LiVTc2O6 [R3] by r²SCAN → largest local moment 1.52 μB, magnetic polarization J 0.23 T, energy of the lowest non-ferromagnetic order relative to the ferromagnetic state -202 meV per magnetic atom
Ho₂NiSn₆ [Cmmm] by r²SCAN → mean atomic volume 24 A^3/atom
wurtzite-derived Mg2SbN3 [Cmc21] by r2SCANh → computed E_gap 2.7 eV
TmMn₆Ge₆ [P6/mmm] by r²SCAN → formation energy per atom -0.3 eV atom⁻¹
CsMn₂Be₂As₃ [R3̄m] by r2SCAN+rVV10 → formation energy per atom -0.4 eV atom⁻¹
Ca₇Ni₈Zn₆Ge₈ [Fm3̄m] by r²SCAN → ρ 5.57 g/cm^3, energy above the lowest-energy combination of other phases 153 meV/atom, energy of cohesion 3.53 eV atom⁻¹, total DOS at the Fermi energy 0.44 per eV per atom
CaNiSi₂ [Cmcm] by r²SCAN → ρ 3.86 g/cm^3, energy above the lowest-energy combination of other phases -12 meV/atom, energy of cohesion 4.63 eV atom⁻¹, total DOS at the Fermi energy 0.39 per eV per atom
B2 TiRu [Pm-3m] by derived from ABINIT (r2SCAN) and from the RPA on formation and cohesion (on PBE's orbitals) → formation energy correction (RPA) 0.05 eV atom⁻¹
NHCl4 [P-1] by r2SCAN+rVV10 → ρ 2.02 g/cm^3, energy above the lowest-energy combination of other phases 316 meV/atom, energy of cohesion 2.07 eV atom⁻¹
germanium(II) fluoride (GeF₂) [I4̄] by HSE06 → computed smallest direct gap 4.43 eV
Sr₂Mn₂O₅ [Amm2] by r2SCAN+U → net magnetic moment μ 0.0 μB per atom
samarium oxide chloride (SmOCl) [P4/nmm] by r²SCAN → formation energy per atom -3.4 eV atom⁻¹; vs experimental value: formation enthalpy -994.9 kJ/mol (powder, average of published experimental values)